DFT results

According to DFT (LDA), α-HgS (remark: without LO-TO splitting) has a highest zone-center phonon frequency of 321 cm-1. In experiments on it, the highest zone-centre phonon is 347.6 cm⁻¹ (cinnabar, powder, Raman spectroscopy). At the r2SCAN+D3(BJ) level, Sn2TiS2Se4 in P-3m1 shows a mean electron effective mass of 0.54 m_e.